## chrysoberyl-type beryllium chromite
r2SCAN+U results
bulk modulus: 222 GPa

## CsYHgO3 (space group Cmcm)
an optimally tuned hybrid with spin-orbit coupling results
theoretical band gap: 4.33 eV

## tricalcium dinitride (Ca3N2) (space group P-3m1)
r²SCAN results
density: 2.87 g/cm³
energy above competing phases: 87 meV/atom
cohesive energy: 4.03 eV/atom
expt.: Ca3N2 (Ia-3): density 2.63 g/cm³ (given as specific gravity)

## Tl2CdTe4 (space group I-4)
r2SCAN+rVV10 results
volume: 35.9 Å³/atom

## BaNi3As2 (space group P6/mmm)
r²SCAN results
energy of formation: -0.37 eV/atom

## (N3S4)(NO3) (space group Fmm2)
r2SCAN+D4 results
density: 2.08 g/cm³
energy above competing phases: 655 meV/atom

## HfTaN3 (space group Pnma)
r²SCAN results
energy of formation: -1.47 eV/atom

## graphite monofluoride (CF)
r2SCAN+rVV10 results
volume: 8.1 Å³/atom
expt.: CF (I41/a): volume 12.62 Å³/atom (125 K, diffraction)

## ScB2 (space group I41/amd), no spin
r²SCAN results
energy of formation: -0.78 eV/atom
expt.: ScB2 (P6/mmm): formation enthalpy -307 kJ/mol (298 K, solute-solvent drop calorimetry)

## Mn6Rh5Pt5Zn4 (space group P4/m)
PBE results
largest atomic moment: 3.47 μB
magnetisation: 0.00 T
size of the spin polarisation at Fermi level: 0.0 %
lead of parallel spins over the best other order: -136 meV per magnetic atom

## ZnMn2O3 (space group I-4m2)
r²SCAN results
volume: 12.4 Å³/atom

## UPd2Ge2 (space group I4/mmm)
r2SCAN+rVV10 results
density: 10.85 g/cm³
energy above competing phases: -35 meV/atom
cohesive energy: 5.19 eV/atom
states at Fermi level: 0.67 per eV per atom